Computed values

[N12] Y₂RhAl₄Ge₂(100) in I4/mmm, 8.3 Å film (remark: doubtful: it includes the strain energy of another functional's geometry): surface energy per unit area = 1.5 J m-2
[mBEEF] LuScO₃ in P6₃/mmc, Y_Sc defect, 1 in 6: energy of substitution = 0.1 eV
[MACE-MPA-0 (machine-learned potential)] UPt in R-3m: volume = 19 A^3/atom [lab value: UPt (Cmcm): volume 21.93 Å³/atom (diffraction)]
[EAM (force field)] Pt₇Ag₂ in P3̄1m: second-order elastic constant C44 = 54.32 GPa, VRH Poisson's ratio = 0.385, longitudinal sound velocity v_l (polycrystalline) = 4.147 km s⁻¹, aggregate shear-wave velocity V_S = 1.790 km s⁻¹, Debye temperature from elastic constants = 243.7 K